Calculated properties

Compound; Symmetry; System; Theory; Remark; Result; measured
GaTaO4 (gallium tantalate); Cmmm; +3% uniaxial strain along [010]; DFT-r2SCAN; -; volume per atom 11.2 Å^3/atom; -
CaPdGa2Sn; I4mm; on the lattice of CaPdGa2Ge; DFT-PBEsol; -; calculated electronic band gap 0.00 eV; -
TaTiSi2P2; P4mm; -; PET-OMAD-S (machine-learned potential); -; enthalpy of formation -0.78 eV per atom; -
RaTe; Fm-3m; -; optB88-vdW; -; volume per atom 47.1 Å^3/atom; -
CaZnOS; P63mc; -; r2SCAN+D3(BJ); -; εs 10.0; -
NbRu2Cu; P4/mmm; -; HISS; without LO-TO splitting; top zone-centre optical mode 258 1/cm; -
BSeCl; Amm2; +2% uniaxial strain along [010]; HSE06+D3; without LO-TO splitting; top zone-centre optical mode 1015 1/cm; -
Cu3Zr2TiN6; C2/m; -; AM05; -; near-Fermi-level density of states (DOS, window half-width ≈ 0.4 eV) 0.646 states/eV per atom; -
In3GaAsBi3; R3m; -; DFT-r2SCAN; -; enthalpy of formation -0.11 eV per atom; -
MgCN2 (magnesium cyanamide); R-3m; +1% uniaxial strain along [0001], other dimensions held; rMGGAC; -; calculated electronic band gap 4.64 eV; -
Mn2CoIn; F-43m; -1.5% biaxial strain in the (111) plane; DFT-r2SCAN; not the ground state; "lattice parameter a 6.131 Å; density 8.177 g/cm³; ⟨dNN⟩ 2.630 Å; min. In–1NN distance 2.650 Å; maximum distance from In to its first-shell neighbors 2.672 Å; out-of-plane strain ε⊥ for the (111) orientation 1.103 %"; unstrained Mn2CoIn (F-43m): a = 6.142 Å (polycrystal, powder XRD)
SrCuP; P63/mmc; -; PET-MAD-S 1.6 (machine-learned potential); -; lowest ω_opt(Γ) (< 0 if imaginary) 98.66 1/cm; -
Eu2Au4ZnGaIn2; C222; -; DFT-r2SCAN; -; volume per atom 22.5 Å^3/atom; -
Ta4Cr3; P6/mmm; -; PBEsol+DMFT; -; "largest local d moment surviving at long times in the paramagnet 0.212 Bohr magnetons; maximum equal-time d-shell moment 1.986 Bohr magnetons; quasiparticle mass enhancement 1.147"; -
VNb2CN2; I4/mmm; -; DFT-PBEsol; -; lowest ω_opt(Γ) (< 0 if imaginary) 123.2 1/cm; -
PbIn2S2Te2; R3m; -; DFT-HSE06; -; near-Fermi-level density of states (DOS, window half-width ≈ 0.2 eV) 0.272 states/eV per atom; -
LaAuSO2; P21; -1.2% biaxial strain in the (001) plane; GW (G₀W₀@PBE); -; calculated minimum vertical band gap 2.823 eV; -
ScIrSi3; I4mm; -; RPA@r2SCAN; doubtful: it includes the strain energy of another functional's geometry; enthalpy of formation -0.54 eV per atom; -
Pb2SeTe; P3m1; at 0.5 GPa; DFT-r2SCAN; -; "density 6.603 g/cm³; ⟨dNN⟩ 3.057 Å; average distance from the Pb site to its 4 nearest neighbors 3.087 Å"; -
In5P2As2Sb; I-4m2; -; PET-OMAD-S (machine-learned potential); without LO-TO splitting; top zone-centre optical mode 303 1/cm; -
AlPbTe3; P-31m; -; DFT (LDA); without LO-TO splitting; top zone-centre optical mode 257 1/cm; -
MgInAlO4; Imma; -; optB88-vdW; doubtful: it includes the strain energy of another functional's geometry; enthalpy of formation -2.61 eV per atom; -
Sc5AuS8; F-43m; -; DFT-r2SCAN; -; enthalpy of formation -1.93 eV per atom; -
Rb2KInI4; P2/m; -; mTASK; doubtful; conduction-band effective mass 0.89 m0; -